We ran PBE on tetragonal AlOs2B2 (I4/mmm) and found that its E_f is -0.29 eV per atom.
When ScNi2B2C (I4/mmm) is calculated with r2SCAN, the E_f is -0.54 eV per atom.
As measured, Cs2ZnCl4 (Pnma) has a formation enthalpy of -1340.5 kJ/mol, or -1.9847 eV/atom (298.2 K, solution calorimetry). We ran r²SCAN+rVV10 on Cs2ZnCl4 (P21/m) and found that its E_f is -2.03 eV per atom.
When LaNiIn (P-62m) is calculated with r2SCAN, the E_f is -0.50 eV per atom.
When trigonal Ni3La2 (P-3m1) is calculated with PBE, the E_f is -0.24 eV per atom.
Experimentally, YN (Fm-3m) has a formation enthalpy of -71.5 kcal/mol (fcc, 298 K). When rock-salt YN is calculated with r2SCAN, the E_f is -1.96 eV per atom.
When rhombohedral ZnCuS2 (R3m) is calculated with r2SCAN, the E_f is -0.60 eV per atom.
When orthorhombic NiMgNdSb2 (Pmm2) is calculated with r2SCAN, the E_f is -0.72 eV per atom.
When tetragonal SnBr2F2 (P4/mmm) is calculated with rev-vdW-DF2, the E_f is -1.53 eV per atom.
When orthorhombic Cu5KS3 (Cmcm) is calculated with r2SCAN, the E_f is -0.43 eV per atom.
Experimentally, PbCl2 (Pnma) has a formation enthalpy of -359.5 kJ/mol (at 298 K). We ran r²SCAN+rVV10 on cotunnite (PbCl2) and found that its E_f is -1.45 eV per atom.
We ran r2SCAN on tetragonal Rh4Ti6Sr (P4/nmm) and found that its E_f is -0.61 eV per atom.
When monoclinic Na8O10P2 (C2) is calculated with PBEsol, the E_f is -1.97 eV per atom.
We ran r2SCAN on orthorhombic NbO2Br (Ama2) and found that its E_f is -2.35 eV per atom.
When rhombohedral CuBa2O2Cl (R-3m) is calculated with r²SCAN+rVV10, the E_f is -2.38 eV per atom.
When hexagonal WB2P4 (P63mc) is calculated with r2SCAN, the E_f is -0.42 eV per atom.